First-principles data

[r2SCAN] MgHfZrCN2 (space group P3m1): K0 = 204 GPa
[r2SCAN0] Sr16AuZr7O32 (space group P-1): calculated E_gap = 3.4 eV
[r2SCAN] HP1-S2Si: net magnetic moment μ = 0.0 μB per atom
[HSE06+D3] tetragonal AgCdCuGeS4 (space group I-4): calculated minimum direct band gap = 1.94 eV, calculated energy gap including spin-orbit interaction = 1.94 eV, mass per unit volume = 4.87 g/cm^3, energy relative to the most stable decomposition products = 0 meV atom⁻¹
[r2SCANh] triclinic La4O28Rb4ReSbTa6 (space group P1): formation energy per atom = -3.0 eV atom⁻¹
[r2SCAN+U] orthorhombic CoHO2 (space group Pnma): formation energy per atom = -1.2 eV atom⁻¹
[r2SCAN] hexagonal LaSiZn (space group P-6m2): modulus of rigidity = 63 GPa, Young's modulus = 149 GPa
[r2SCAN] hexagonal BaSiZn (space group P63/mmc): net magnetic moment μ = 0.0 μB per atom
[r2SCAN] cubic Ni3Sb4Th3 (space group I-43d), (110) surface plane, no spin: surface energy per unit area = 1.4 J/m^2
[r2SCAN] hexagonal CrSi2: modulus of rigidity = 176 GPa, Young's modulus = 416 GPa; vs measured: shear modulus = 153.3 GPa (single crystal), Young's modulus = 354.6 GPa (single crystal)
[r2SCAN+rVV10] hexagonal CuLa3Se7Sn (space group P63): mass per unit volume = 6.09 g/cm^3, energy relative to the most stable decomposition products = -26 meV atom⁻¹, E_coh = 4.92 eV atom⁻¹; vs measured: density = 6.1208 g/cm³ (hexagonal, calculated from X-ray cell)
[r2SCAN] hexagonal Bi2Na4Pt3 (space group P-62m): formation energy per atom = -0.3 eV atom⁻¹